DFT results

[GGA-PBEsol] zinc-blende AlAs (space group F-43m), +0.5% uniaxial strain along [001]: density = 3.688 g/cm³, mean distance to the nearest neighbour = 2.461 Å, shortest distance from Al to its first shell of neighbours = 2.461 Å, longest distance from Al to its first shell of neighbours = 2.461 Å, mean transverse strain = -0.165 % [lab value: unstrained AlAs (zincblende, F-43m): density 3.76 g/cm³]
[GGA-PBEsol] trigonal VNbCO (space group P3m1, No. 156): theoretical band gap = 0.00 eV
[WC] bcc sodium, initial space group I-43d: theoretical band gap = 0.00 eV [lab value: band gap 0 eV (bcc, a metal, no gap)]
[PBE+D3(BJ)] orthorhombic silicon disulfide (space group Ibam, No. 72), +1.2% isotropic strain within the (100) plane: lattice constant a = 5.343 Å, lattice constant b = 9.637 Å, lattice constant c = 5.589 Å, density = 2.128 g/cm³, mean distance to the nearest neighbour = 2.146 Å, shortest distance from S to its first shell of neighbours = 2.146 Å [lab value: SiS2 (Ibam): a = 5.564 Å (structure determination, on the paper's own axes); unstrained SiS2 (orthorhombic, Ibam): density 2.04 g/cm³]
[r²SCAN] TaNb (space group Pm-3m): electron-phonon coupling constant λ = 1.225, electrons' mean free path at 300 K = 2.850 nm [lab value: TaNb (alloy, Im-3m): electron–phonon coupling constant 0.708 (by McMillan's formula)]
[GLLB-SC] tetragonal ZrSnS4 (space group I-4, No. 82): mean electron mass = 0.66 electron masses
[r²SCAN] rhombohedral ordered AlP0.75As0.25 (space group R3m, No. 160): mean electron mass = 0.32 electron masses
[optB88-vdW] tetragonal ordered ScSe0.5S0.5 (space group P4/mmm, No. 123): density of states within about 0.4 eV of the Fermi level = 0.544 states/eV per atom
[GGA-PBE] gamma-titanium aluminide (space group P4/mmm, No. 123): volume = 16.2 Å³ per atom
[PET-MAD-S 1.6 (machine-learned potential)] rutile tin dioxide (space group P42/mnm, No. 136), -1.5% isotropic strain within the (001) plane: volume = 11.9 Å³ per atom [lab value: unstrained SnO2 (P42/mnm): volume 11.92 Å³/atom (diffraction)]
[PET-OMAD-S (machine-learned potential)] zinc-blende AlP (space group F-43m), +0.8% biaxial strain in the (110) plane (remark: without LO-TO splitting): top optical phonon = 427 cm⁻¹ [lab value: unstrained AlP (F-43m): zone-centre TO phonon 54.6 meV (300 K)]
[GW (G0W0@PBE)] trigonal InB2N3 (space group P3m1, No. 156): theoretical band gap = 1.27 eV
[LDA] cubic Ti3CdC (space group Pm-3m, No. 221): lowest optical phonon at the zone centre (negative if imaginary) = 164.2 cm⁻¹
[PET-MAD-S 1.6 (machine-learned potential)] Sc3YN (space group Pm-3m): lowest optical phonon at the zone centre (negative if imaginary) = 155.5 cm⁻¹
[GGA-PBEsol] orthorhombic ordered Ga0.5Al0.5N (space group Pmc21, No. 26): lattice constant a = 3.148 Å, lattice constant b = 5.441 Å, lattice constant c = 5.097 Å, density = 4.745 g/cm³, mean distance to the nearest neighbour = 1.905 Å
[GGA-PBEsol] layered LiRhO2, uniaxially strained by +1.6% along [11-20], zero transverse strain (remark: without LO-TO splitting): top optical phonon = 499 cm⁻¹
[LDA] rock-salt ScSb (space group Fm-3m), at 3 GPa: density of states within about 0.2 eV of the Fermi level = 0.184 states/eV per atom, mean Fermi velocity = 7.208 10⁵ m/s
[GGA-PBEsol] cubic PtCu3 (space group Pm-3m, No. 221), uniaxially strained by +2.4% along [001], zero transverse strain (remark: without LO-TO splitting): top optical phonon = 228 cm⁻¹
[PET-OMAD-S (machine-learned potential)] RuTe2 (space group Pa-3): shear modulus (Hill average) = 69.85 GPa, Young's modulus (Hill average) = 173.2 GPa, elastic constant C11 = 227.1 GPa, elastic constant C12 = 53.23 GPa, elastic constant C44 = 60.32 GPa, Poisson's ratio (Hill average) = 0.240
[MACE-MPA-0 (machine-learned potential)] tetragonal ZrTi2NbN4 (space group P4mm, No. 99): shear modulus (Hill average) = 117.8 GPa, Young's modulus (Hill average) = 307.4 GPa, elastic constant C11 = 436.7 GPa, elastic constant C12 = 247.5 GPa, elastic constant C13 = 143.7 GPa, elastic constant C33 = 430.0 GPa
[LAK] antifluorite lithium oxide: hole mass (harmonic mean over directions) = 1.447 m_e
[GGA-PBEsol] C15 ZrZn2 (space group Fd-3m), -3% uniaxial strain along [001]: resistivity from phonons at 300 K (in the basal plane) = 70.07 μΩ cm, resistivity from phonons at 300 K (along c) = 71.87 μΩ cm, electrons' mean free path at 300 K = 1.644 nm
[GGA-PBE] cubic indium phosphide (space group F-43m, No. 216), uniaxially strained by +2.4% along [111], zero transverse strain (remark: doubtful: the gap is so narrow that the bands may be inverted): mean electron mass = 0.03 electron masses [lab value: unstrained InP (zincblende, F-43m): electron mass 0.08 m_e (298 K)]
[AIREBO (force field)] diamond (carbon), -2% isotropic strain within the (001) plane: energy relative to the unstrained cell = 17.78 meV/atom, mean in-plane stress, positive in tension = -26.20 GPa